Calculated properties

HfGeSiN4 (space group I2_12_12_1, no. 24); DFT-PBEsol; mean atomic volume: 11.1 Å3/atom
NbReSi4 (space group C2/m); PET-OMat-S (machine-learned potential); mean atomic volume: 13.9 Å3/atom
ZnCdAl4O8 (space group F-43m); DFT (LDA); mean atomic volume: 9.8 Å3/atom
sodium chloride NaCl; PET-MAD-S 1.6 (machine-learned potential); mean atomic volume: 22.0 Å3/atom [lab value: volume 22.43 Å³/atom (diffraction)]
TiV3O8 (space group P2/m); DFT-PBEsol; mean atomic volume: 9.8 Å3/atom
ZnBi (space group Pbca); DFT-PBEsol; mean atomic volume: 26.1 Å3/atom [lab value: ZnBi (P63mc): volume 33.44 Å³/atom (diffraction)]
Pt2Si (space group I4/mmm); revPBE; mean atomic volume: 16.1 Å3/atom [lab value: volume 15.49 Å³/atom (diffraction)]
GaAl3O6 (space group R-3); DFT-PBEsol; mean atomic volume: 9.4 Å3/atom
GeSiO4 (space group C2221); DFT-PBE; mean atomic volume: 15.2 Å3/atom
HgTe (space group F-43m); DFT (LDA); mean atomic volume: 33.6 Å3/atom [lab value: volume 34.01 Å³/atom (diffraction)]
molybdenum nitride Mo2N (space group R-3m, no. 166); DFT-PBEsol; mean atomic volume: 11.8 Å3/atom [lab value: Mo2N (I41/amd): volume 11.76 Å³/atom (diffraction)]
sinoite (Si2N2O); PET-OMat-S (machine-learned potential); mean atomic volume: 12.2 Å3/atom [lab value: volume 11.82 Å³/atom (diffraction)]
Zn8Se2Te3S3 (space group Pm, no. 6); DFT-r2SCAN; mean atomic volume: 23.4 Å3/atom
ZnO (space group F-43m); MACE-MPA-0+D3(BJ) (machine-learned potential); mean atomic volume: 12.2 Å3/atom [lab value: ZnO (P63mc): volume 11.90 Å³/atom (293 K, diffraction)]
BiSbS3 (space group Pnma, no. 62); PBE+D3(BJ); mean atomic volume: 23.9 Å3/atom
W2Co5Mo (space group Cmmm); MACE-MPA-0 (machine-learned potential); mean atomic volume: 12.3 Å3/atom
nickel aluminum arsenide Ni2AlAs (space group Pmn2_1, no. 31); DFT (LDA); mean atomic volume: 12.6 Å3/atom
Cd2Sn2AsP3 (space group C2, no. 5); DFT (LDA); mean atomic volume: 25.4 Å3/atom
V2Mo8Ge3Si3 (space group C2); PET-OMat-S (machine-learned potential); mean atomic volume: 14.5 Å3/atom
gamma-SnF2; PET-MAD-S 1.6 (machine-learned potential); mean atomic volume: 18.0 Å3/atom [lab value: SnF2 (P212121): volume 18.11 Å³/atom (diffraction)]
4H-Ge (space group P63/mmc); DFT (LDA); mean atomic volume: 21.8 Å3/atom [lab value: Ge (Fd-3m): volume 22.64 Å³/atom (298 K, diffraction)]
CrB-type SrSi (space group Cmcm, no. 63); DFT-PBE; mean atomic volume: 27.8 Å3/atom [lab value: volume 27.64 Å³/atom (diffraction)]
CaZnCu4 intermetallic (space group P-6m2, no. 187); DFT (LDA); mean atomic volume: 14.2 Å3/atom
yttrium scandium indium nitride YScIn2N4 (space group P2/m, no. 10); DFT (LDA); mean atomic volume: 12.4 Å3/atom
Pb2SSe (space group P4/mmm); SevenNet-l3i5 (machine-learned potential); mean atomic volume: 28.6 Å3/atom
Zr3CuAu3Pb2 intermetallic (space group P-62m, no. 189); SevenNet-l3i5 (machine-learned potential) (remark: doubtful: it relaxed to a cell whose proportions differ from the given one's by over 8%); mean atomic volume: 20.8 Å3/atom
Ti3Ag (space group Pm-3m); EAM (force field); mean atomic volume: 18.0 Å3/atom [lab value: Ti3Ag (P4/mmm): volume 17.31 Å³/atom (diffraction)]
gallium aluminum antimonide GaAlSb2 (space group R3m, no. 160); SevenNet-0 (machine-learned potential); mean atomic volume: 30.2 Å3/atom
purple plague (AuAl2) (space group Fm-3m, no. 225); DFT-r2SCAN; mean atomic volume: 18.1 Å3/atom [lab value: volume 18.00 Å³/atom (diffraction)]
tungsten vanadium sulfide WVS4 (space group Pmmn, no. 59); rev-vdW-DF2; mean atomic volume: 17.5 Å3/atom
Fe4Co (space group C2/m); PET-OMat-S (machine-learned potential); mean atomic volume: 10.7 Å3/atom
sodium lithium niobium oxide NaLiNb2O6 (space group R3, no. 146); DFT (LDA); mean atomic volume: 11.5 Å3/atom